DFT results

Compound  Symmetry  Case  measured  Theory  Remark  Result
Cs2AuAs  Cmcm  at 2 GPa  -  r²SCAN  without LO-TO splitting  top optical phonon 213 cm⁻¹
CdS  P63mc  at 3 GPa  CdS (F-43m) at ambient pressure: volume 24.81 Å³/atom (diffraction)  GGA-PBEsol  -  volume 23.6 Å³ per atom
La1 Mo2 N1 Si2  #139  -  -  SevenNet-l3i5 (machine-learned potential)  -  volume 17.3 Å³ per atom
ordered Cd$_{0.75}$Zn$_{0.25}$S$_{0.75}$Te$_{0.25}$  #156  -3% biaxial strain parallel to (0001)  -  PET-OMat-S (machine-learned potential)  -  lowest optical phonon at the zone centre (negative if imaginary) 23.41 cm⁻¹
Cs1 O4 Rb2 V1  #121  P = 2.5 GPa  -  BLYP  -  mean electronic relative permittivity 2.972; long-wavelength refractive index (mean over directions) 1.724; birefringence (extraordinary less ordinary index) 0.000
Al3 Ga3 P2 Sb4  #156  uniaxially strained by +1.5% along [11-20], zero transverse strain  -  PET-OMat-S (machine-learned potential)  -  energy relative to the unstrained cell 1.641 meV/atom; uniaxial stress, positive in tension 1.323 GPa
Al2 As1 B1 P2  #156  -0.5% biaxial strain parallel to (10-10)  -  GGA-PBEsol  -  lowest optical phonon at the zone centre (negative if imaginary) 84.48 cm⁻¹; mean lattice thermal conductivity at 300 K 39.95 W/(m K); lattice thermal conductivity across the c axis at 300 K 43.89 W/(m K); lattice thermal conductivity along the c axis at 300 K 32.08 W/(m K); mean lattice thermal conductivity at 300 K with a single isotope of each element 40.20 W/(m K)
HfNb3S6  R-3  -  -  r²SCAN  -  volume 21.4 Å³ per atom
Al1 Cl6 Sc1  #5  -  -  DD-r²SCANH+SOC  -  calculated band gap 7.11 eV
La5C  R-3m  -  -  r²SCAN  -  volume 32.9 Å³ per atom
Mg1 O6 V2  #12  -1.6% biaxial strain parallel to (010)  -  GLLB-SC  -  calculated band gap 4.42 eV
Cu3 Fe1 In2 S6  #5  -  -  GGA-PBEsol  not the ground state  density 4.735 g/cm³; mean distance to the nearest neighbour 2.297 Å; lattice constant a 11.95 Å; lattice constant b 5.408 Å; lattice constant c 7.609 Å; β of the conventional cell 107.5 °
Mo1 Nb3 S8  #160  +1.5% biaxial strain parallel to (0001)  -  HSE06+D3(BJ)  -  density of states within about 0.4 eV of the Fermi level 0.453 states/eV per atom; energy relative to the unstrained cell 7.052 meV/atom; mean in-plane stress, positive in tension 4.110 GPa
Ge2 In2 S7  #12  -  -  GGA-PBEsol  -  volume 23.8 Å³ per atom
B2 N1 P1  #115  +0.8% biaxial strain parallel to (001)  -  GFN1-xTB (tight binding)  -  volume 9.0 Å³ per atom
B2 Lu1 O6 Sc1  #148  -  -  r²SCAN  -  energy of formation -3.31 eV per atom
KLiCdTe2  I-4m2  -  -  LDA  -  mean electron mass 0.14 electron masses
B1 Ga1 N2  #115  -  -  HSE  doubtful: the cell and its end members may not have kept one structure  energy of mixing from BN and GaN in the F-43m structure 364.1 meV/atom
Co2 Ge2 Zr1  #139  -  -  WC  -  density of states within about 0.4 eV of the Fermi level 0.709 states/eV per atom
Mo1 Si1 W2  #40  in the V$_{2}$MoSi lattice  -  r²SCAN  -  mean distance to the nearest neighbour 2.439 Å; mean distance from the W site to its 14 nearest neighbours 2.757 Å
Lu2ScF9  R-3  -  -  HSE  doubtful: it includes the strain energy of another functional's geometry  energy of mixing from LuF3 and ScF3 in the P-3m1 structure 4.671 meV/atom
Cu1 Na1 Se1  #63  -  -  r²SCAN  -  static permittivity 10.2
ordered BeCdS$_{0.5}$Te$_{1.5}$  #25  in the Be$_{2}$Hg$_{2}$STe$_{3}$ lattice  -  HSE  without LO-TO splitting  top optical phonon 498 cm⁻¹
Ag1 Ir1 La2  #160  -  -  GGA-PBEsol  -  energy of formation -0.41 eV per atom